First-principles data

| crystal | space group | case | measured | method | remark | result |
|---|---|---|---|---|---|---|
| Sc7Ti22TaW3N33 | Cm, monoclinic | - | - | DFT (r2SCAN) | - | shear modulus G 180 GPa; modulus of elasticity 444 GPa |
| Mg4TiGe3As8 | P-4, tetragonal | - | - | DFT (r2SCAN) | - | atomic volume 24.9 Å3/atom |
| Ga3AlN4 | Pmn21 | - | Ga3AlN4 (alloy, P63mc): band gap = 3.95 eV (film, 106 nm, 300 K, spectroscopic ellipsometry) | hybrid DFT (HSE06) | - | calculated smallest valence-to-conduction band separation at the same k-point 3.82 eV; volumetric mass density 5.45 g cm⁻³ |
| Ta3Re3N(331) surface | Fd-3m, cubic | - | - | DFT (r2SCAN) | - | surface energy γ 2.97 J/m² |
| LiZn3InS5 | P1, triclinic | - | - | r²SCAN+rVV10 | - | volumetric mass density 3.88 g cm⁻³; ΔE vs. competing phases 13 meV/atom; E_coh per atom 3.49 eV per atom |
| CsLi2Sb | Pmmn, orthorhombic | - | - | r²SCAN+rVV10 | - | shear modulus G 11 GPa; modulus of elasticity 27 GPa |
| Ta2IrAl3 | P63/mmc, hexagonal | - | - | DFT (r2SCAN) | - | enthalpy of formation -0.65 eV per atom |
| LaDyAl2O6 | Pmn21, orthorhombic | - | - | DFT (r2SCAN) | - | enthalpy of formation -3.62 eV per atom |
| Hf3NbC4(100) surface | Pm-3m, cubic | - | - | the study of adsorption in HSE06 (starting from r²SCAN's structures) | on one of two sides that nearly tie | hydrogen adsorption energy calculated with the HSE06 hybrid functional -0.38 eV |
| TlBa2ReO6 | C2/m, monoclinic | - | - | DFT (r2SCAN) | - | crystal elongation from the Wulff construction 1.07; Wulff shape flatness 1.2; Wulff area fraction of the main facet family 26 %; ⟨γ⟩_Wulff 0.55 J/m²; energy of formation of a 5 nm nanocrystal -2.211 eV per atom; equilibrium morphology sphericity 0.92 |
| HfV2 | P63/mmc, hexagonal | - | - | DFT (r2SCAN) | - | enthalpy of formation 0.02 eV per atom |
| YScGe2 | Amm2 | - | - | r²SCAN+rVV10 | - | volumetric mass density 5.57 g cm⁻³; ΔE vs. competing phases 31 meV/atom; E_coh per atom 5.10 eV per atom; density of states at the Fermi level 0.46 per eV per atom |
| Ba2MnPd2 | P-3m1, trigonal | - | - | DFT (r2SCAN) | - | bulk modulus 19 GPa |
| Sr2CuRuO6 | P4/mbm, tetragonal | - | - | DFT (r2SCAN) | - | ferromagnetic stabilization energy relative to the lowest competing magnetic order -23.2 meV per magnetic atom |
| La12Nb3ReO28 | Pm, monoclinic | - | - | hybrid DFT (HSE06) | - | enthalpy of formation -3.31 eV per atom |
| Ca3C16I2 | R-3m | - | - | r²SCAN+rVV10 | - | calculated VBM–CBM gap 0.00 eV |
| La2Pd2O7 | Fd-3m, cubic | - | - | DFT (r2SCAN) | - | volumetric mass density 6.90 g cm⁻³; ΔE vs. competing phases -36 meV/atom; E_coh per atom 5.28 eV per atom |
| Gd8V7O24 | P-1, triclinic | - | - | DFT (r2SCAN) | the magnetic order is undecided | magnetization 1.21 T; ferromagnetic stabilization energy relative to the lowest competing magnetic order -16 meV per magnetic atom |
| In6As2Se5S | Pm, monoclinic | - | - | r²SCAN+rVV10 | - | shear modulus G 15 GPa; modulus of elasticity 39 GPa |
| V3SbTe2 | Cmcm | - | - | r²SCAN+D4 | - | magnetic moment 0.00 Bohr magnetons per atom |
| Pd3Te2Se6 | R-3, rhombohedral | - | - | DFT (r2SCAN) | - | shear modulus G 17 GPa; modulus of elasticity 47 GPa |
| BiTaSeS2 | Pma2, orthorhombic | - | - | r²SCAN+D4 | - | magnetic moment 0.00 Bohr magnetons per atom |
| ZnSb2O6 | P42/mnm | - | - | DFT (r2SCAN) | - | magnetic moment 0.00 Bohr magnetons per atom |
| BPH | P3m1, trigonal | - | - | DFT (r2SCAN) | - | enthalpy of formation -0.32 eV per atom |
| LiCu2PS4 | Pmn21, orthorhombic | - | - | DD-r²SCANH with spin-orbit coupling | - | calculated VBM–CBM gap 2.89 eV |
| HoScOs4 | P63mc | - | - | DFT (r2SCAN) | 4f moments left out | magnetic moment 0.00 Bohr magnetons per atom |
| LiCu3HfTeS3 | R3m, rhombohedral | - | - | hybrid DFT (HSE06) | - | magnetic moment 0.00 Bohr magnetons per atom |
| delafossite AgFeO2(01-12) surface | R-3m, rhombohedral | slab: large | - | the study of adsorption in HSE06 (starting from r²SCAN's structures) | - | CO adsorption energy (HSE06) -0.01 eV |
| Hf2GeSi(001) surface | Pmma, orthorhombic | slab: large | - | RPBE | - | RPBE-calculated adsorption energy E_ads for CO -0.92 eV |
| Hf8Ga3Ge11BiTe | Amm2, orthorhombic | - | - | DFT (r2SCAN) | - | magnetic moment 0.00 Bohr magnetons per atom |
| Mn3AlC | Cmcm, orthorhombic | - | - | DFT (r2SCAN) | - | enthalpy of formation -0.19 eV per atom |
| MnTa35N18 | Cm | - | - | DFT (r2SCAN) | - | enthalpy of formation -1.01 eV per atom |